Computed values

- CsRb3V2F12 in P-4m2: PBE+U max. atomic spin moment m$_{s}$ 0.980 Bohr magnetons
- Cd$_{2}$PbS$_{2}$Se in #156: DFT (PBE) formation energy from the elements -0.52 eV per atom
- Ag$_{2}$CoCu in #40, uniaxial [010] strain of +1%: DFT (PBE) net magnetization 0.38 μ_B/atom
- HgS$_{2}$Sn in #123: MACE-MPA-0 (machine-learned potential) compression modulus 53 GPa
- Mo$_{3}$NbS$_{8}$ in #187, under uniaxial strain of +1.5% in the [0001] direction, other dimensions fixed: PBE+D3(BJ) mean distance to the closest neighbouring atom 2.416 angstrom, shortest bond length from S to its first coordination sphere 2.407 angstrom, maximum first-shell S–neighbour separation r$_{max}$ 2.443 angstrom
- zinc-blende GaN in #216: Stillinger-Weber (force field) (remark: without LO-TO splitting) highest Γ-point phonon frequency 867 cm^-1 [lab value: highest zone-centre phonon = 552 cm⁻¹]
- YInGeMoS8 in I-4m2: DFT (PBEsol) volume per atom 23.8 Å3/atom
- HfSeTe in #10, uniaxial [100] strain of +2.4%: LDA+SOC calculated bandgap 0.00 eV